Calculated properties

formula, symmetry, functional, remark, E_form [eV per atom], observed
AuCaGaIn, "C2/m, monoclinic", DFT (PBEsol), -, -0.6, -
FeHf2Sn2Zr4, "Amm2, orthorhombic", DFT (r2SCAN), -, -0.3, -
CsPd2Rb3Se4, "Cm, monoclinic", SevenNet-l3i5+D3(BJ) (machine-learned potential), -, -0.9, -
BaNi3P2, C2/m, MS-B86bl, doubtful: it includes the strain energy of another functional's geometry, -0.6, -
Cs2S3TeY2, "P3m1, trigonal", DFT (PBEsol), -, -1.8, -
Al8MoNiTa2, "P3m1, trigonal", hybrid DFT (HSE06), doubtful: it includes the strain energy of another functional's geometry, -0.3, -
F6LaNaSr, "P3, trigonal", BEEF-vdW, doubtful: it includes the strain energy of another functional's geometry, -3.9, -
Ge2SeTe, "R3m, rhombohedral", DFT (r2SCAN), -, -0.1, -
AgLa2Si, "P2_1/m, monoclinic", r2SCAN+rVV10, -, -0.5, -
GaPd, "P2_13, cubic", hybrid DFT (HSE06), doubtful: it includes the strain energy of another functional's geometry, -0.8, "formation enthalpy -143.2 kJ/mol (powder, direct synthesis calorimetry)"
YbGd2In3, P-3m1, hybrid DFT (HSE06), doubtful: it includes the strain energy of another functional's geometry, -0.5, -
tetragonal KN3, -, PET-OMat-S (machine-learned potential), -, -0.2, "formation enthalpy -1.7 kJ/mol, or -0.004405 eV/atom (298 K, tabulated standard enthalpy of formation)"
CMg2NTi4, "P-3m1, trigonal", SOGGA, doubtful: it includes the strain energy of another functional's geometry, -0.8, -
A15 Nb3Ga, Pm-3n, MS-B86bl, -, -0.2, -
Po3Ra, "P4/mbm, tetragonal", hybrid DFT (HSE06), -, -0.9, -
Al3Pd4Zr, "R-3m, rhombohedral", DFT (r2SCAN), doubtful: it includes the strain energy of another functional's geometry, -0.8, -